crystal & symmetry & functional & V/N [Å3/atom] & expt. \\
\hline
antifluorite Na$_2$O & - & r2SCAN+rVV10 & 13.6 & volume = 14.25 Å³/atom (diffraction) \\
NbMoO$_4$ & #4 & DFT (r2SCAN) & 11.4 & - \\
CdSn$_2$O$_2$(PO$_4$)$_2$ & #14 & r2SCAN+rVV10 & 12.5 & - \\
InGa$_3$Se$_5$ & #1 & DFT (r2SCAN) & 27.7 & - \\
SrAg2GeSe4 & I222 & r2SCAN+rVV10 & 25.1 & - \\
low-temperature monoclinic BaBiO$_3$ & #14 & r2SCAN+U & 16.6 & volume = 16.36 Å³/atom (diffraction) \\
Al$_3$TeS$_2$ & #8 & HSEsol & 25.5 & - \\
Sr$_4$Pb$_3$Cu$_2$S$_8$ & #12 & DFT (r2SCAN) & 25.0 & - \\